| Compound | Space group | Case | Functional | Remark | Result | measured |
|---|---|---|---|---|---|---|
| (111) L12-ordered Cu₃Ag surface | - | - | RPBE | - | work function 4.45 eV | - |
| Mg₄VO₅ | C2/m, No. 12 | - | r2SCAN+rVV10 | - | electron DOS mass 0.38 mₑ; density of states effective mass of holes mdh 12.72 mₑ; minimum CB to CB+1 separation ΔE_min around the CBM 0.93 eV; minimum directional electron effective mass 0.39 mₑ; largest principal value of the conduction-band effective mass tensor 0.39 mₑ; magnitude of the exchange splitting of the conduction band edge 0.00 eV | - |
| Sb3Te2 | C2/m | - | r2SCAN+D4 | - | calculated density 6.30 g/cc; energy relative to competing phases 26 meV per atom; electronic DOS g(EF) 0.11 per eV per atom | - |
| (110) LiNi₃Ga₄ surface | Im-3m, No. 229 | sites: 2 | the study of adsorption in the RPA (on RPBE's orbitals and structures) | - | RPA energy of atop CO relative to its most stable non-atop site -0.11 eV | - |
| ScInTe₃ | Cmc2₁, No. 36 | - | vdW-DF-cx | - | ΔEf -0.72 eV per atom | - |
| GdBiSe₃ | R3m, No. 160 | - | r2SCAN+rVV10 | - | volume 29.0 Å3/atom | - |
| Ba2Sc2O5 | Pbam | - | r2SCAN | - | ΔEf -3.42 eV per atom | - |
| HfTi2N | C2221 | - | r2SCAN | - | volume 15.0 Å3/atom | - |
| La₃CuO₆ | P2/m, No. 10 | - | r2SCAN+U | - | volume 14.9 Å3/atom | - |
| (10-11) Sr₃PbI₈ surface | P6₃mc, No. 186 | - | r2SCAN | - | specific surface energy 0.21 J/m2 | - |
| ZnGa | Cmcm, No. 63 | - | r2SCAN | - | volume 16.0 Å3/atom | - |
| Hf2Ta3B6 | Cmmm | - | r2SCAN | - | magnetic moment 0.00 μB/atom | - |
| Ca₃V₂O₇ | Cmc2₁, No. 36 | - | r2SCAN | - | calculated density 4.04 g/cc; energy relative to competing phases 6 meV per atom; E_coh per atom 6.01 eV per atom | - |
| (221) ScNbRu₂ surface | Fm-3m, No. 225 | - | r2SCAN+rVV10 | - | work function 3.84 eV | - |
| (110) La₃B₂N₄ surface | Immm, No. 71 | - | r2SCAN | - | specific surface energy 1.06 J/m2 | - |
| Zn₈Ga₁₅TiO₃₂ | R-3m, No. 166 | - | r2SCANh | the magnetic order is undecided | magnetic moment 0.02 μB/atom | - |
| spinel Y₂CdSe₄ | - | start: r²SCAN | G₀W₀@r2SCAN | - | minimum direct G0W0 band gap (r2SCAN starting point) 2.02 eV; difference between the direct and fundamental band gaps (G0W0 from r2SCAN) 0.00 eV | - |
| Mo11RuSi24 | P1 | (1-10) surface | r2SCAN | - | specific surface energy 1.77 J/m2 | - |
| Ba2SrUO6 | Fm-3m | - | HSE06 with spin-orbit coupling where it matters, over all directions | or more | electron effective mass 50.00 mₑ | - |
| Ge₂As₂Te₅ | P-3m1, No. 164 | - | vdW-DF-cx | - | magnetic moment 0.00 μB/atom | - |
| In₄GeS₄ | Pa-3, No. 205 | - | HSEsol | - | volume 24.9 Å3/atom | volume = 24.75 Å³/atom (diffraction) |
| MnGe₂I₆ | P-31m, No. 162 | - | HSE06 | - | theoretical smallest direct gap 3.01 eV | - |
| strontium zirconium selenide | Pnma, No. 62 | - | r2SCAN | - | volume 26.2 Å3/atom | - |
| (10-10) Li₄Ag₄In surface | P-3m1, No. 164 | - | r2SCAN | - | work function 3.18 eV | - |
| Zr54Os17 | Immm | (010) surface | r2SCAN | - | work function 3.83 eV | - |
| GeSiS₄ | I-4, No. 82 | - | r2SCAN+rVV10 | - | calculated density 2.81 g/cc; energy relative to competing phases -1 meV per atom; E_coh per atom 4.11 eV per atom | - |
| Zn₂Sn₃O₈ | C2/m, No. 12 | - | HSE06 | - | theoretical smallest direct gap 3.25 eV; theoretical Eg (with SOC) 3.13 eV | - |
| ZnHfB₄C₁₆N₁₆ | P-3m1, No. 164 | - | r2SCAN+rVV10 | - | bulk modulus K 20 GPa | - |
| Cu₂MnIn | Fm-3m, No. 225 | - | r2SCAN | - | bulk modulus K 112 GPa | - |
| Mg15Hf48AuN16 | Fmm2 | - | r2SCAN | - | rigidity modulus 79 GPa; modulus of elasticity 196 GPa | - |
| zinc pyroarsenate | C2/c, No. 15 | - | r2SCAN+rVV10 | - | volume 12.1 Å3/atom | - |
| In3GaO6 | Ia-3 | interstitial Cu | the study of a defect (r2SCAN, against HSE06's band edges) | - | mid-gap defect formation energy in the most favourable chemical-potential limit 1.13 eV; energy to form the interstitial from its elemental reservoir at a mid-gap Fermi level 1.13 eV | - |